First-principles data

According to SCAN, a zinc atom occupying a platinum lattice site (ZnPt) (next to 4 Fe and 8 Pd) in Fe3Pd3Pt2 (P-4m2, #115) (doped with 12.5% zinc) has a DOS within ~0.4 eV of EF of 0.672 states/eV per atom, a near-EF spin polarization of -52.32 %, a net spin magnetization integrated over the cell of 44.29 Bohr magnetons and a largest atomic spin magnetic moment of 3.282 Bohr magnetons.
At the r2SCAN level, a neutral rubidium-site vacancy (VRb) in NbRb3SeTe3 (R3m, #160) (32-site supercell, all Δμ = 0 relative to the elemental phases) shows an E_f of 3.25 eV.
According to HSEsol, AgAl4Co2Cu (C222, #21) has a DOS within ~0.4 eV of EF of 0.102 states/eV per atom.
At the PBEsol+SOC level, the (110) surface plane of MnNiSn (F-43m, #216) (t_film = 4.1 Å) shows a net magnetization of 1.39 μB/atom.
At the r2SCAN+SOC level, the (100) surface of Ti5Sb (Cmmm) (12.0 Å film) shows a DOS within ~0.2 eV of EF of 1.162 states/eV per atom.
At the r2SCAN+rVV10 level, a neutral Ru interstitial in Ru3Pd2Ni3Ge8 (Pm) (32-atom cell, from the pure elements) shows an E_f of 2.80 eV.
According to PBEsol, an antimony atom occupying a tin lattice site (SbSn) in In3Sn (I4/mmm, #139) (substituted fraction x = 1/8) (remark: doubtful) has a DOS within ~0.4 eV of EF of 0.411 states/eV per atom.
According to r2SCAN, the (101) surface plane of MoSi2-type PdTi2 (t_film = 5.9 Å) has an electron work function of 3.49 eV.
At the r2SCAN level, Ba4LaRu3O12 (C2/m) shows a unit-cell parameter a of 10.27 Å, a lattice parameter b of 5.926 Å and a lattice parameter c of 10.78 Å. Measurements on Ba4LaRu3O12 (C2/m) find a = 10.263, b = 5.936, c = 29.852 Å (powder X-ray diffraction, on the paper's own axes).
At the HSE06 level, As2GaIn2P (P3m1, #156) shows a computed largest eigenvalue gap in the neighborhood of the Fermi level of 0.498 eV and a computed occupied-unoccupied gap of 0.498 eV.
According to r2SCAN+rVV10, a cadmium atom occupying a zinc lattice site (CdZn) (14-fold site) in GaPd4SnZn2 (P4/mmm, #123) (substituted fraction x = 1/8) has a DOS within ~0.4 eV of EF of 0.348 states/eV per atom.
At the r2SCAN level, a neutral palladium-site vacancy (VPd) (site 5 of 6) in CuIn4Pd15 (P4/mmm, #123) (simulation box of 40 atoms) shows a DOS within ~0.4 eV of EF of 0.718 states/eV per atom.
At the PET-OMAD-S (machine-learned potential) level, Al2HfSc4 (R-3m, #166) (remark: without LO-TO splitting) shows an ω_max(Γ) of 288 cm⁻¹.
At the SevenNet-0 (machine-learned potential) level, 9R-barium ruthenium trioxide shows a formation energy of -1.82 eV per atom.
At the AM05 level, Cr substituting for Fe (8-fold site) in Fe5Al6 (C2/m) (1 in 15) (remark: doubtful: it includes the strain energy of another functional's geometry) shows a substitution energy of 1.15 eV.
At the r2SCAN level, a neutral copper-on-chromium antisite defect (CuCr) in copper(I) chromite (C2/m, #12) (simulation box of 32 atoms) shows a net spin magnetization integrated over the cell of 1 Bohr magnetons and a largest atomic spin magnetic moment of 2.799 Bohr magnetons.